## As2Ga3P in P3m1, -1% uniaxial strain parallel to [1-100]
PBEsol results
theoretical lowest direct band-gap energy E_dir: 0.665 eV

## β-Ga2O3 in C2/m
GLLB-SC results
theoretical lowest direct band-gap energy E_dir: 4.555 eV
experimental value: smallest direct gap = 4.9 eV (β, ARPES)

## CdMg5O6 in Cm, in the Mg5ZnO6 lattice
PBEsol results
theoretical lowest direct band-gap energy E_dir: 2.458 eV

## InN4Sc3 in Cmmm, +2% uniaxial strain parallel to [001]
HSEsol results
theoretical lowest direct band-gap energy E_dir: 1.744 eV

## Ga2S2Te in I41md, at 4 GPa
TPSS results
theoretical lowest direct band-gap energy E_dir: 2.083 eV

## α-N4Si3
PW91 results
theoretical lowest direct band-gap energy E_dir: 4.612 eV
experimental value: optical gap = 5.6 eV (powder, diffuse reflectance edge)

## Ge3N8Zr3 in Imm2, -1% uniaxial strain parallel to [001]
HSE06@PBE results
theoretical lowest direct band-gap energy E_dir: 2.091 eV

## SnGe3Se2Te2 in Pm, -1% biaxial strain in the (001) plane
HSE06@PBE results
theoretical lowest direct band-gap energy E_dir: 0.770 eV

## ZrSiO4 in P-4m2, at 5 GPa
PBE0@PBE results
theoretical lowest direct band-gap energy E_dir: 4.726 eV

## BiSb3Se4Te2 in Pm, +0.8% biaxial strain in the (001) plane
HSE06@PBE results
theoretical lowest direct band-gap energy E_dir: 0.574 eV

## Br5Cs2IPb2 in Cmmm
PBEsol results
theoretical lowest direct band-gap energy E_dir: 1.460 eV

## 14H-CSi in P3m1, under biaxial strain of +3% in the (0001) plane, other dimensions fixed
GFN1-xTB (tight binding) results
theoretical lowest direct band-gap energy E_dir: 2.870 eV
experimental value: unstrained CSi (cubic, F-43m): smallest direct gap = 6.0 eV (300 K)

## Ge3Si in P3m1
HSE06 results
theoretical lowest direct band-gap energy E_dir: 0.596 eV

## H2O3Se in P1, P = 6 GPa
GW (G₀W₀@PBEsol) results
theoretical lowest direct band-gap energy E_dir: 6.693 eV

## Ba3O9SrTa2 in P-3m1, +1% biaxial strain parallel to (11-20)
HSE06@PBE results
theoretical lowest direct band-gap energy E_dir: 5.279 eV

## GeS4Se4Sn2Zr in C2
PBEsol results
theoretical lowest direct band-gap energy E_dir: 1.240 eV

## B2LaO6Sc in R-3
r²SCAN results
theoretical lowest direct band-gap energy E_dir: 5.312 eV

## FNZr in F-43m, +1% uniaxial strain parallel to [001]
GW (G₀W₀@PBE) results
theoretical lowest direct band-gap energy E_dir: 4.893 eV

## BaO6SrZr2 in Pmm2, -3% uniaxial strain parallel to [001]
PBEsol0 results
theoretical lowest direct band-gap energy E_dir: 5.705 eV

## HfO6Pb2Ti in P4/mmm
HSE06 results
theoretical lowest direct band-gap energy E_dir: 2.848 eV

## CdCl2, sheet
HSE06 results
theoretical lowest direct band-gap energy E_dir: 5.258 eV

## Mg4SSeTe2 in Amm2
PBE0 results
theoretical lowest direct band-gap energy E_dir: 3.347 eV

## AlBN3Y in P3m1
r2SCAN0 results
theoretical lowest direct band-gap energy E_dir: 3.846 eV

## Br2GeLa2 in R-3m
LDA (VWN) results
theoretical lowest direct band-gap energy E_dir: 0.411 eV